Mo4Ag3 (No. 69)
functional: hybrid DFT (HSE06)
theoretical band gap: 0.00 eV

Hg2GeTe4 (No. 82)
functional: hybrid DFT (HSE06)
theoretical band gap: 0.83 eV
measured: band gap = 0.4 eV (polycrystal, Goldsmid-Sharp estimate from the measured Seebeck maximum)

K2UO4 (No. 139), ε_biax = +3% in the (100) plane
functional: DSH
theoretical band gap: 6.23 eV

ordered In0.4Ga0.4Al0.2Sb (No. 20), ε_biax = -0.5% in the (001) plane
functional: hybrid DFT (HSE06)
theoretical band gap: 0.76 eV

Mg3Y4Co2 (P2/m)
functional: hybrid DFT (HSE06)
theoretical band gap: 0.00 eV

CaHfS3 (No. 148)
functional: hybrid DFT (HSE06)
theoretical band gap: 3.23 eV

Sb4SiSe8 (No. 216)
functional: MS-B86bl
theoretical band gap: 0.68 eV

V2Sn3S3Se7 (No. 156)
functional: r2SCAN+D3(BJ)
theoretical band gap: 0.00 eV

LaSrZn2Sn2 (No. 164)
functional: DFT (r2SCAN)
theoretical band gap: 0.00 eV

Ti5Mo4 (No. 164)
functional: LDA+SOC
theoretical band gap: 0.00 eV

HfSn2PtSe8 (No. 10)
functional: M08-SO
theoretical band gap: 2.65 eV

Na2ZnSiSe4 (No. 82), at a pressure of 4 GPa
functional: CAM-B3LYP
theoretical band gap: 5.94 eV

NiSi2P3 (Cm), Cm order
functional: r2SCAN+rVV10
theoretical band gap: 0.00 eV

RhCo7 (No. 187), ε_biax = -2.4% in the (11-20) plane
functional: DFT-PBEsol
theoretical band gap: 0.00 eV

Pd8Sn3 (No. 12)
functional: hybrid DFT (HSE06)
theoretical band gap: 0.00 eV

SrRhCuGe2 (I-4m2)
functional: DFT (r2SCAN)
theoretical band gap: 0.00 eV

ordered Sn0.5Si0.125Ge0.375 (No. 160), ε_[0001] = -0.75%, uniaxial
functional: HLE17
theoretical band gap: 0.00 eV

RaAg2SiS4 (No. 23), same cell size and shape as RaAg2SiSe4
functional: PBE0
theoretical band gap: 2.73 eV

LiN3 (No. 166)
functional: evGW0@r2SCAN
theoretical band gap: 7.55 eV

Sc3BiN (No. 221), same cell size and shape as Sc3InN
functional: hybrid DFT (HSE06)
theoretical band gap: 0.00 eV

Cr4Cd2CAs (P-3m1)
functional: HISS
remark: not the ground state; doubtful
theoretical band gap: 0.00 eV

MnFe3Ni8 (No. 69), sheared by +4.5% between the [001] and [010] axes
functional: DFT (r2SCAN)
theoretical band gap: 0.00 eV

AgCu4Sn (No. 216)
functional: DFT-PBEsol
theoretical band gap: 0.00 eV

C8H26Al2N4 (No. 2), at a pressure of 1.5 GPa
functional: rVV10
theoretical band gap: 3.52 eV